Simulation summary

TiNi5 (Cmmm, orthorhombic), uniaxial strain ε = -2% along [001]
functional: DFT (r2SCAN)
lowest optical phonon at the zone centre (negative if imaginary): 174.6 cm⁻¹

cesium tetrabromopalladate (I4/mmm, tetragonal)
functional: DSH
theoretical band gap: 5.0 eV

pseudobrookite Sc2TiO5
functional: vdW-DF3-opt1
theoretical smallest direct gap: 3.311 eV

MoPtNi2 (I4/mmm)
functional: DFT-PBEsol
bulk modulus: 270 GPa

AlGaTe3 (Cc, monoclinic), ε_biax = +2% in the (100) plane, all other strains zero
functional: hybrid DFT (HSE06)
remark: without LO-TO splitting
top optical phonon: 337 cm⁻¹

CsRbSc2O4 (P-6m2, hexagonal)
functional: DFT-PBEsol
remark: without LO-TO splitting
top optical phonon: 569 cm⁻¹

Mo2RuIr5Al4 (I4/mmm, tetragonal)
functional: DFT (r2SCAN)
lattice constant a: 4.085 Å
lattice constant c: 19.84 Å
density: 13.66 g/cm³
mean distance to the nearest neighbour: 2.594 Å
shortest distance from Al to its first shell of neighbours: 2.543 Å
longest distance from Al to its first shell of neighbours: 3.030 Å

Zr3Cu2AuGa3Sn3 (P-1, triclinic)
functional: LDA (VWN)
density of states within about 0.4 eV of the Fermi level: 0.388 states/eV per atom

KAgZrF6 (P312)
functional: hybrid DFT (HSE06)
theoretical band gap: 5.4 eV

chalcopyrite CuBS2
functional: DFT (LDA)
theoretical band gap: 1.7 eV
measured: band gap = 3.61 eV (powder, UV-Vis diffuse reflectance)

Cd4HgS4Te (Imm2, orthorhombic)
functional: Stillinger-Weber (force field)
lowest optical phonon at the zone centre (negative if imaginary): 50.34 cm⁻¹

MgCd2PbSSe3 (Pm, monoclinic)
functional: hybrid DFT (HSE06)
energy of formation: -0.8 eV per atom

NbZr3C2N2 (Cmmm, orthorhombic)
functional: DFT (r2SCAN)
electron-phonon coupling constant λ: 0.689
electrons' mean free path at 300 K: 4.808 nm

BeMgSn2As4 (I-4)
functional: AK13
hole mass (harmonic mean over directions): 0.265 m_e

Co3Ge (I4/mmm, tetragonal)
functional: DFT-PBEsol
volume: 11 Å³ per atom

Cs2RbTlCl4 (I4/mmm, tetragonal), uniaxial strain ε = +2% along [001]
functional: DFT (r2SCAN)
lowest optical phonon at the zone centre (negative if imaginary): -48.29 cm⁻¹